Computed values

r2SCAN predicts that SnPb₂Si₃C₄Ge₂ (space group P1, No. 1) has a volume of 17.3 Å³ per atom.
HSE06 predicts that a neutral vacant La site (Va_{La}) (next to 3 As, 1 Bi and 2 Sb) in La₄As₂SbBi (space group P2/m, No. 10) (pure-element reservoirs, 32-atom supercell) (remark: doubtful: it includes the strain energy of another functional's geometry) has a defect formation energy of 5.77 eV.
r2SCAN+D3(BJ) gives an atomically thin sheet of SbTeCl (space group P3m1, No. 156) (thickness 1 layer) a cleavage energy of 0.30 J/m².
PET-OMAD-S (machine-learned potential) gives a neutral vacant N site (Va_{N}) in TiMoN (space group P4/nmm, No. 129) (pure-element reservoirs, 24-atom supercell) a defect formation energy of 3.24 eV.
HSE06 gives Y₂InP (112̄0) (space group R3̄m, No. 166) (5.8 Å slab) a calculated band gap of 0.00 eV.
MACE-MPA-0 (machine-learned potential) gives K2O (space group P42/mnm) a volume of 27.0 Å³ per atom. In experiments on K2O (Fm-3m), the volume is 22.22 Å³/atom (diffraction).
PBEsol predicts that θ-Al₂O₃ (0 0 1) (10.9 Å slab) has an ionization potential of 6.63 eV.
r2SCAN gives a neutral Ru-on-Sc antisite (4-fold site) in Sc4RuZn (space group P4/mmm) (24-atom cell) a mean outward shift of the defect site's first shell of neighbours of -0.409 Å and a largest shift of a host atom of 0.410 Å.